tetragonal ordered Sn0.5Ge0.5 in I-4m2 ((110) biaxial strain, ε = -0.5%) was studied in DFT-PBE, where its lattice constant a equals 5.549 Å, its lattice constant c equals 3.066 Å, its density equals 6.733 g/cm³, its mean distance to the nearest neighbour equals 2.878 Å, its shortest distance from Ge to its first shell of neighbours equals 2.878 Å and its longest distance from Ge to its first shell of neighbours equals 3.066 Å. Within rev-vdW-DF2, rhombohedral carbon in R-3m ((0001) biaxial strain, ε = -1.2%) is found to have a lattice constant a of 2.436 Å, a lattice constant c of 20.48 Å, a density of 2.274 g/cm³, a mean distance to the nearest neighbour of 1.406 Å, a shortest distance from C to its first shell of neighbours of 1.406 Å and a longest distance from C to its first shell of neighbours of 1.406 Å. As measured, unstrained C (hexagonal diamond, P63/mmc) has a density of 3.51 g/cm³ (theoretical density). Within DFT-PBE, orthorhombic Ge2Si in Cmcm is found to have a lattice constant a of 3.994 Å, a lattice constant b of 20.71 Å, a lattice constant c of 6.574 Å, a density of 4.235 g/cm³, a mean distance to the nearest neighbour of 2.414 Å and a shortest distance from Si to another atom of 2.384 Å. orthorhombic Nb2W3 in Fmmm ((001) biaxial strain, ε = +1.5%) was studied in DFT-PBEsol, where its lattice constant a equals 3.238 Å, its lattice constant b equals 4.570 Å, its lattice constant c equals 22.34 Å, its density equals 14.81 g/cm³, its mean distance to the nearest neighbour equals 2.741 Å and its shortest distance from W to its first shell of neighbours equals 2.694 Å. Within DFT-PBEsol, monoclinic MoCrB8 in C2/m is found to have a lattice constant a of 7.427 Å, a lattice constant b of 2.889 Å, a lattice constant c of 7.402 Å, a density of 4.956 g/cm³, a mean distance to the nearest neighbour of 1.826 Å and a β of the conventional cell of 98.49 °. Within DFT (LDA), PbF2 in Fm-3m is found to have a lattice constant a of 5.806 Å, a density of 8.322 g/cm³ and a mean distance to the nearest neighbour of 2.514 Å. In experiments on it, a = 5.94 Å and the density is 7.68 g/cm³ (cubic). PbSi3C2Ge2 in Pm (-1% uniaxial strain along [001]) was studied in DFT-PBE, where its lattice constant a equals 6.257 Å, its lattice constant b equals 3.215 Å, its lattice constant c equals 14.09 Å, its density equals 5.493 g/cm³, its mean distance to the nearest neighbour equals 2.130 Å and its shortest distance from Si to its first shell of neighbours equals 1.846 Å. rhombohedral CsGa7 in R-3m was studied in DFT-PBEsol, where its lattice constant a equals 6.645 Å, its lattice constant c equals 28.84 Å, its density equals 5.609 g/cm³, its mean distance to the nearest neighbour equals 2.719 Å and its shortest distance from Ga to its first shell of neighbours equals 2.552 Å. When CsGa7 (R-3m) is measured, a = 6.62, c = 29.045 Å (diffraction). Within DFT-PBE, tetragonal RuNiAl2 in P4/mmm ((001) biaxial strain, ε = +0.8%) is found to have a lattice constant a of 3.026 Å, a lattice constant c of 5.693 Å, a density of 6.808 g/cm³, a mean distance to the nearest neighbour of 2.568 Å, a shortest distance from Al to its first shell of neighbours of 2.567 Å and a longest distance from Al to its first shell of neighbours of 3.026 Å. Y2NiB10 in Pbam was studied in DFT-PBE, where its lattice constant a equals 5.543 Å, its lattice constant b equals 11.09 Å and its lattice constant c equals 4.146 Å. monoclinic Cu2NiSn in Pm ([100] axis strained uniaxially by +1%) was studied in DFT-PBEsol, where its lattice constant a equals 4.721 Å, its lattice constant b equals 4.257 Å, its lattice constant c equals 5.306 Å, its density equals 9.485 g/cm³, its mean distance to the nearest neighbour equals 2.580 Å and its shortest distance from Cu to its first shell of neighbours equals 2.542 Å. monoclinic BST50 in Cm was studied in DFT (r2SCAN), where its lattice constant a equals 5.612 Å, its lattice constant b equals 5.604 Å, its lattice constant c equals 7.926 Å, its density equals 5.552 g/cm³, its mean distance to the nearest neighbour equals 2.069 Å and its β of the conventional cell equals 90.11 °. tetragonal Ba3Ru2O7 in I4/mmm ([001] axis strained uniaxially by +1%) was studied in DFT-PBEsol, where its lattice constant a equals 3.936 Å, its lattice constant c equals 21.53 Å, its density equals 7.227 g/cm³, its mean distance to the nearest neighbour equals 2.176 Å, its shortest distance from O to its first shell of neighbours equals 1.968 Å and its longest distance from O to its first shell of neighbours equals 2.067 Å. B7N6P in I-4m2 (+2.25% biaxial strain in the (001) plane) was studied in DFT-PBEsol, where its lattice constant a equals 2.696 Å, its lattice constant c equals 26.07 Å, its density equals 3.343 g/cm³, its mean distance to the nearest neighbour equals 1.623 Å, its shortest distance from B to its first shell of neighbours equals 1.602 Å and its longest distance from B to its first shell of neighbours equals 1.608 Å. tetragonal BaCr2Bi2O in P4/mmm was studied in DFT-PBE, where its lattice constant a equals 4.146 Å, its lattice constant c equals 8.329 Å, its density equals 7.831 g/cm³ and its mean distance to the nearest neighbour equals 2.606 Å. Within DFT-PBE, monoclinic Zn2GeSiN4 in Pc ([001] axis strained uniaxially by -1%) is found to have a lattice constant a of 5.152 Å, a lattice constant b of 5.408 Å, a lattice constant c of 8.130 Å, a density of 5.384 g/cm³, a mean distance to the nearest neighbour of 1.843 Å and a shortest distance from N to its first shell of neighbours of 1.751 Å. orthorhombic Ta2NbN3 in Imm2 ([001] axis strained uniaxially by +1.2%) was studied in DFT-PBEsol, where its lattice constant a equals 2.918 Å, its lattice constant b equals 17.18 Å, its lattice constant c equals 5.135 Å, its density equals 12.82 g/cm³, its mean distance to the nearest neighbour equals 2.215 Å and its shortest distance from Nb to its first shell of neighbours equals 2.220 Å. Within DFT-PBEsol, rhombohedral calcium nitride chloride in R-3m is found to have a lattice constant a of 3.614 Å, a lattice constant c of 19.58 Å, a density of 2.916 g/cm³, a mean distance to the nearest neighbour of 2.543 Å, a shortest distance from Cl to its first shell of neighbours of 2.921 Å and a longest distance from Cl to its first shell of neighbours of 2.921 Å. Measurements on it find a = 3.666, c = 19.711 Å. Within DFT-PBEsol, monoclinic WTiSi2 in Pm ([100] axis strained uniaxially by +1.6%) is found to have a lattice constant a of 4.889 Å, a lattice constant b of 3.987 Å, a lattice constant c of 11.79 Å, a density of 8.321 g/cm³, a mean distance to the nearest neighbour of 2.529 Å and a shortest distance from Si to its first shell of neighbours of 2.510 Å. Within PBE+D3(BJ), monoclinic tungsten sulfoselenide in Cm ((001) biaxial strain, ε = -1%) is found to have a lattice constant a of 5.518 Å, a lattice constant b of 9.550 Å, a lattice constant c of 6.536 Å, a density of 8.853 g/cm³, a mean distance to the nearest neighbour of 2.442 Å and a shortest distance from S to its first shell of neighbours of 2.394 Å. orthorhombic tin diselenide in Ibam ([100] axis strained uniaxially by +0.5%) was studied in r2SCAN+D3(BJ), where its lattice constant a equals 6.402 Å, its lattice constant b equals 9.270 Å, its lattice constant c equals 6.655 Å, its density equals 4.653 g/cm³, its mean distance to the nearest neighbour equals 2.553 Å and its shortest distance from Se to its first shell of neighbours equals 2.553 Å. Experiment gives unstrained SnSe2 (trigonal, P-3m1) a density of 6.01 g/cm³. monoclinic MnPTe3 in C2/m was studied in rev-vdW-DF2, where its lattice constant a equals 7.322 Å, its lattice constant b equals 11.15 Å, its lattice constant c equals 6.861 Å, its density equals 5.938 g/cm³, its mean distance to the nearest neighbour equals 2.493 Å and its β of the conventional cell equals 110.6 °. Within PBE+D3(BJ), trigonal AgAuBr2 in P3m1 (at a pressure of 2 GPa) is found to have a lattice constant a of 4.109 Å, a lattice constant c of 13.45 Å, a density of 7.847 g/cm³, a mean distance to the nearest neighbour of 2.721 Å, a shortest distance from Au to its first shell of neighbours of 2.761 Å and a longest distance from Au to its first shell of neighbours of 2.887 Å. Within DFT-PBEsol, hexagonal TiRuP in P-62m (at a pressure of 2 GPa) is found to have a lattice constant a of 6.182 Å, a lattice constant c of 3.619 Å, a density of 7.483 g/cm³ and a mean distance to the nearest neighbour of 2.433 Å. In experiments on TiRuP (ordered Fe2P type, P-62m) at ambient pressure, a = 6.325, c = 3.542 Å.